Simulation summary

r2SCAN meta-GGA gives Ti4PdCd (space group P4/mmm) a K_0 of 125 GPa.
r2SCAN meta-GGA gives EuHCl (europium hydride chloride) (space group P4/nmm) a K_0 of 45 GPa.
r2SCAN meta-GGA predicts that Ni2Ge (dinickel germanide) (space group P6_3/mmc) has a K_0 of 198 GPa.
r²SCAN+rVV10 predicts that KNa(NO3)2 (space group R-3) has a K_0 of 28 GPa.
r2SCAN meta-GGA gives TaMoN2 (space group P-6m2) a K_0 of 359 GPa.
r2SCAN meta-GGA predicts that YMgNi (space group Cmcm) has a K_0 of 60 GPa.
r2SCAN meta-GGA gives YZnGe (space group P6_3/mmc) a K_0 of 88 GPa.
r2SCAN meta-GGA predicts that CoNi3Al2 (space group P-3m1) has a K_0 of 182 GPa.
r2SCAN meta-GGA predicts that LuNiBe2Si (space group I4mm) has a K_0 of 119 GPa.
r2SCAN meta-GGA predicts that TiVB4 (space group Immm) has a K_0 of 277 GPa.
r2SCAN meta-GGA gives V2Fe4AlSi (space group R-3m) (without spin polarization) a K_0 of 255 GPa.
r2SCAN meta-GGA gives V3Rh5 (space group Amm2) a K_0 of 251 GPa.
r2SCAN meta-GGA predicts that TiW3 (space group P4/mmm) has a K_0 of 250 GPa.
r2SCAN meta-GGA predicts that LiOs2Ir2 (space group P6_3/mmc) has a K_0 of 226 GPa.
r2SCAN meta-GGA gives NaCu2VO4 (space group I-42m) (without spin polarization) a K_0 of 99 GPa.
r2SCAN meta-GGA predicts that Y2Ni2Al (space group Immm) has a K_0 of 96 GPa.
r2SCAN meta-GGA predicts that Cr3C2 (space group Pnma) has a K_0 of 233 GPa. Measurements on it find a bulk modulus of 319 GPa (polycrystal, ultrasonic interferometry).
r2SCAN meta-GGA gives UOs2B2 (space group I4/mmm) a K_0 of 108 GPa.
r2SCAN meta-GGA predicts that WOs2Rh2 (space group Cmcm) has a K_0 of 356 GPa.
r2SCAN meta-GGA predicts that orthorhombic perovskite lutetium cobaltite has a K_0 of 231 GPa.
r2SCAN meta-GGA gives GdAl3 (space group R-3m) a K_0 of 73 GPa.
r2SCAN meta-GGA predicts that Ta2VCoB4 (space group Amm2) has a K_0 of 274 GPa.
r²SCAN+rVV10 predicts that EuZnSn (space group P63mc) has a K_0 of 53 GPa.
r2SCAN meta-GGA gives hexagonal Al4SiC4 a K_0 of 163 GPa. As measured, it has a bulk modulus of 182 GPa (powder, 295 K, energy-dispersive synchrotron X-ray diffraction to 6 GPa).
DFT (PBE) predicts that Sc3Ni4Si2B2 (space group Immm) has a K_0 of 153 GPa.
r2SCAN meta-GGA predicts that HfPdGe (space group P-62m) has a K_0 of 165 GPa.
DFT (PBE) gives BeB2 (beryllium diboride) (space group F-43m) a K_0 of 218 GPa. Experimentally, BeB2 (phase not stated) has a bulk modulus of 163 GPa (ceramic, contains small amount of Be2B, density 2.25 g/cm3).
r2SCAN meta-GGA predicts that VFeCoSi (space group F-43m) has a K_0 of 242 GPa.
r2SCAN meta-GGA gives ZrNi2Cu (space group Pmmn) a K_0 of 171 GPa.
r2SCAN meta-GGA gives Ca2Pt2Hg (space group C2/c) a K_0 of 72 GPa.
r²SCAN+rVV10 gives NaAuS (space group Cmme) a K_0 of 34 GPa.
r2SCAN meta-GGA predicts that GdHf3H8 (space group Pm-3m) has a K_0 of 133 GPa.